crystal; space group; system; method; result; expt.
Si4CGe3; Amm2; Bi substituting for Si (next to 2 C), 1 in 16; GGA-PBE; "lattice constant a 3.841 Å; b 7.518 Å; lattice constant c 10.71 Å; average of the 2 shortest interatomic distances from the doping site 2.722 Å; relative change in mean atomic volume 2.673 %"; -
ZnNi3O4; R-3m; -; GGA-PBEsol; "lattice constant a 5.891 Å; lattice constant c 7.185 Å"; -
monoclinic disodium carbonate (Na2CO3); C2/m, no. 12; -; GGA-PBE; "lattice constant a 8.959 Å; b 5.340 Å; lattice constant c 6.144 Å; calculated density 2.450 g/cm3; average nearest-neighbour interatomic distance 1.692 Å; angle β between the conventional lattice vectors a and c 102.2 °"; a = 8.92, b = 5.245, c = 6.05 Å (single crystal, 295 K, single-crystal X-ray diffraction, on the paper's own axes), density 2.532 g/cm³ (at STP)
rhombohedral Zn3Ga2O6; R3m, no. 160; N at the O position (NO) (site 5 of 6), N doping level: 16.7%; GGA-PBE; "lattice constant a 3.236 Å; lattice constant c 42.59 Å; average of the 4 shortest interatomic distances from the doping site 2.094 Å; relative change in mean atomic volume 0.943 %"; -
triclinic ordered Ga0.75Al0.25P; P1, no. 1; -; r²SCAN; "lattice constant a 3.859 Å; b 6.683 Å; lattice constant c 6.683 Å"; -
tetragonal diruthenium trisilicide; -; Co at the Ru position (CoRu) (6-fold site), Co doping level: 6.25%; GGA-PBEsol; "lattice constant a 5.539 Å; lattice constant c 8.807 Å; average of the 6 shortest interatomic distances from the doping site 2.359 Å; relative change in mean atomic volume -0.868 %"; -
orthorhombic Hf2CSi; Imm2, no. 44; B at the C position (BC), 1 out of 8; r²SCAN; "lattice constant a 3.126 Å; b 7.554 Å; lattice constant c 4.960 Å; average of the 2 shortest interatomic distances from the doping site 2.076 Å; relative change in mean atomic volume 0.821 %"; -
trigonal CdZn2S3; P3m1, no. 156; Ga at the Cd position (GaCd) (site 2 of 2), 1 out of 6; GGA-PBEsol; "lattice constant a 3.871 Å; relative change in mean atomic volume -0.087 %"; -
triclinic ordered Sb2Se0.5Te2.5; P-1, no. 2; Bi at the Sb position (BiSb) (next to 2 Se and 4 Te), 1 out of 12; r²SCAN; "lattice constant a 4.271 Å; b 7.386 Å; lattice constant c 10.91 Å; average of the 6 shortest interatomic distances from the doping site 3.093 Å; relative change in mean atomic volume 0.614 %"; -
CeSiO4; I41/amd; -; GGA-PBE; "lattice constant a 7.054 Å; lattice constant c 6.277 Å; calculated density 4.937 g/cm3; average nearest-neighbour interatomic distance 1.761 Å; average distance from Si to its 4 nearest neighbors 1.649 Å"; a = 6.956, c = 6.195 Å (diffraction)
cubic TiFeSb; F-43m, no. 216; Zr at the Ti position (ZrTi), 1 out of 8; GGA-PBE; "lattice constant a 5.998 Å; average of the 4 shortest interatomic distances from the doping site 2.644 Å; relative change in mean atomic volume 1.389 %"; -
Cs2PtC2; P-3m1; Ir substituting for Pt, 1 in 6; r²SCAN; "lattice constant a 5.711 Å; lattice constant c 5.210 Å; average of the 2 shortest interatomic distances from the doping site 1.966 Å; relative change in mean atomic volume 0.412 %"; -